formula & symmetry & case & lab value & method & volume [Å³ per atom] \\
\hline
As3 Cl2 I1 Sr6 & C2/m, #12 & - & - & r2SCAN+SOC & 33.1 \\
ordered Ca$_2$AsCl$_{0.5}$I$_{0.5}$ & R$\bar{3}$m, #166 & - & - & PBEsol+D3(BJ) & 26.3 \\
Mg2 Y1 Zn4 & I4/mmm, #139 & - & - & r2SCAN & 18.2 \\
Ir1 Mo2 Zn1 & P4/mmm, #123 & - & - & PBEsol & 14.4 \\
ordered Mg$_{0.25}$Zn$_{0.75}$S & P3m1, #156 & - & - & PBEsol & 20.0 \\
Ge1 S1 Se1 & Pmn2$_1$, #31 & - & - & rev-vdW-DF2 & 21.6 \\
RbCa2Cl5 & Immm & at 4.5 GPa & - & SCAN+rVV10 & 23.7 \\
ordered Mo$_{0.5}$W$_{0.5}$GeSi & C2/m, #12 & - & - & HSE06 & 14.1 \\
SrCaAl4O8 & Pm & - & - & vdW-DF & 11.4 \\
Ag1 Br3 I1 K3 & Cm, #8 & - & - & PBEsol & 35.0 \\
Sr2Ga3Al & Cm & - & - & HSE06 & 23.9 \\
Ba4 Br1 I4 P1 & C2/m, #12 & - & - & PBEsol & 44.1 \\
C2 Nb1 V1 & P$\bar{6}$m2, #187 & - & - & MACE-MPA-0 (machine-learned potential) & 12.2 \\
ordered MgSe$_{0.5}$Te$_{0.5}$ & R$\bar{3}$m, #166 & - & - & LDA & 22.3 \\
Nb2RuNiSn2 & I-42d & - & - & PET-OMat-S (machine-learned potential) & 19.2 \\
Li2 Se2 Sn1 Sr1 Te2 & Fmm2, #42 & - & - & PBEsol & 27.2 \\
wurtzite magnesium selenide & - & uniaxial strain ∥ [1$\bar{1}$00]: +1.5% & - & ωB97X & 26.6 \\
Al1 Ir2 Zn1 & I4/mmm, #139 & - & - & r2SCAN+SOC & 13.4 \\
SnTe (stannous telluride) & Pnma, #62 & pressurized to 2 GPa & SnTe (Fm-3m) at ambient pressure: volume 31.55 Å³/atom (diffraction) & rVV10 & 31.8 \\
Cd3 Mg2 S2 Se4 Zn1 & P1, #1 & - & - & r2SCAN & 25.7 \\
Au1 Pd1 Sn2 & P$\bar{3}$m1, #164 & - & - & MACE-MPA-0 (machine-learned potential) & 22.1 \\
Nb1 Se2 Sn1 & P$\bar{6}$m2, #187 & - & - & r2SCAN & 23.7 \\
ordered Hf$_{0.5}$Zr$_{0.5}$Zn & P4mm, #99 & - & - & r2SCAN & 18.3 \\
CaF$_2$ (calcium difluoride) & Fm$\bar{3}$m, #225 & - & volume 13.59 Å³/atom (diffraction) & PBEsol & 13.3 \\
C2 N1 Nb1 W2 & Amm2, #38 & - & - & LDA & 10.4 \\
ordered MgS$_{0.5}$Se$_{0.5}$ & R$\bar{3}$m, #166 & - & - & PBEsol+D3(BJ) & 18.1 \\
CaGa4O7 & C2/c & - & volume 13.36 Å³/atom (diffraction) & SevenNet-0 (machine-learned potential) & 14.0 \\
A15 V$_3$Au & - & ε$_{biax}$ = -1.6% in the (110) plane & unstrained V3Au (Pm-3m): volume 15.57 Å³/atom (diffraction) & PET-MAD-S 1.6 (machine-learned potential) & 14.0 \\
Hf1 In2 Sn1 & I$\bar{4}$m2, #119 & - & - & HISS & 22.1 \\
Bi1 O1 S2 Sb1 & P4/nmm, #129 & ε$_{biax}$ = -1.5% in the (001) plane & - & SevenNet-l3i5+D3(BJ) (machine-learned potential) & 20.2 \\
MgCdSnS3 & P3m1 & +0.5% biaxial strain in the (11-20) plane & - & LDA & 20.2 \\
CuSc4AlTe8 & P-42m & - & - & PET-OMat-S (machine-learned potential) & 36.0 \\